Calculated properties

scandium zirconium cobalt silicide Sc3Zr5Co4Si8 (Pm, monoclinic) by r2SCAN (remark: the magnetic order is undecided) → maximum atomic magnetic moment μ_max 0.80 μ_B, net magnetization 0.10 T, modulus of the electron spin polarization P(EF) 32 %, energetic preference for ferromagnetism over the lowest-lying alternative ordering 3 meV per magnetic atom
Eu-Pt-Bi compound EuPtBi (P6_3/mmc, hexagonal) by r2SCAN → maximum atomic magnetic moment μ_max 6.75 μ_B, net magnetization 0.95 T, modulus of the electron spin polarization P(EF) 45 %, energetic preference for ferromagnetism over the lowest-lying alternative ordering 3 meV per magnetic atom
CuCoMnO4 (Imma) by r²SCAN+U → maximum atomic magnetic moment μ_max 3.02 μ_B, net magnetization 0.51 T, modulus of the electron spin polarization P(EF) 100 %, energetic preference for ferromagnetism over the lowest-lying alternative ordering 24 meV per magnetic atom
WNiIr2 (Cmcm) by r2SCAN → maximum atomic magnetic moment μ_max 0.44 μ_B, net magnetization 0.16 T, modulus of the electron spin polarization P(EF) 26 %, energetic preference for ferromagnetism over the lowest-lying alternative ordering 11 meV per magnetic atom
UW4C4 (I4/m) by r2SCAN → maximum atomic magnetic moment μ_max 1.41 μ_B, net magnetization 0.17 T, modulus of the electron spin polarization P(EF) 7 %, energetic preference for ferromagnetism over the lowest-lying alternative ordering 4 meV per magnetic atom
YFeO3 (YFO) (R3c, rhombohedral) by r2SCAN → maximum atomic magnetic moment μ_max 3.76 μ_B, net magnetization 0.00 T, energetic preference for ferromagnetism over the lowest-lying alternative ordering -279 meV per magnetic atom [experiment: YFeO3 (Pnma): saturation magnetisation = 0.0105 T (orthoferrite, weak net moment)]
Cs3NiCl5 (Cmcm) by r²SCAN+U → maximum atomic magnetic moment μ_max 1.67 μ_B, net magnetization 0.00 T, energetic preference for ferromagnetism over the lowest-lying alternative ordering -3 meV per magnetic atom
KMn3AsTe2 (C2/m, monoclinic) by r2SCAN → maximum atomic magnetic moment μ_max 4.19 μ_B, net magnetization 0.00 T, energetic preference for ferromagnetism over the lowest-lying alternative ordering -368 meV per magnetic atom
MnV2N3 (R-3m) by PBE → maximum atomic magnetic moment μ_max 1.62 μ_B, net magnetization 0.39 T, modulus of the electron spin polarization P(EF) 1 %, energetic preference for ferromagnetism over the lowest-lying alternative ordering 5 meV per magnetic atom
dolerophanite (copper(II) oxysulfate) by r²SCAN+D4 → maximum atomic magnetic moment μ_max 0.64 μ_B, net magnetization 0.00 T, energetic preference for ferromagnetism over the lowest-lying alternative ordering -8 meV per magnetic atom [experiment: ordered moment = 0.86 μB (monoclinic dolerophanite, for Cu, 1.5 K, neutron powder diffraction); CuS0.5O2.5 (alloy, C2/m): saturation moment per atom = 0.0575 μB (along b, 1.5 K, neutron diffraction)]
barium strontium vanadium oxide Ba4Sr3V2O11 (I4/mmm, tetragonal) by r²SCAN+U+rVV10 (remark: the magnetic order is undecided) → maximum atomic magnetic moment μ_max 0.85 μ_B, net magnetization 0.07 T, modulus of the electron spin polarization P(EF) 100 %, energetic preference for ferromagnetism over the lowest-lying alternative ordering 0.0 meV per magnetic atom
CsBiFe2O5 (P2/c) by r²SCAN+U → maximum atomic magnetic moment μ_max 3.67 μ_B, net magnetization 0.00 T, energetic preference for ferromagnetism over the lowest-lying alternative ordering -274 meV per magnetic atom
RbNiBr3 (P63/mmc) by r²SCAN+rVV10 → maximum atomic magnetic moment μ_max 1.48 μ_B, net magnetization 0.00 T, energetic preference for ferromagnetism over the lowest-lying alternative ordering -129 meV per magnetic atom
zinc manganese selenide ZnMnSe2 (P3m1, trigonal) by r2SCAN → maximum atomic magnetic moment μ_max 4.24 μ_B, net magnetization 0.00 T, energetic preference for ferromagnetism over the lowest-lying alternative ordering -94 meV per magnetic atom
HfMnAs (Pnma) by r2SCAN → maximum atomic magnetic moment μ_max 2.92 μ_B, net magnetization 0.00 T, modulus of the electron spin polarization P(EF) 0.0 %, energetic preference for ferromagnetism over the lowest-lying alternative ordering -14.6 meV per magnetic atom
LiNiPO4·3H2O (P3, trigonal) by r²SCAN+U+rVV10 (remark: the magnetic order is undecided) → maximum atomic magnetic moment μ_max 1.73 μ_B, net magnetization 0.19 T, energetic preference for ferromagnetism over the lowest-lying alternative ordering 0.0 meV per magnetic atom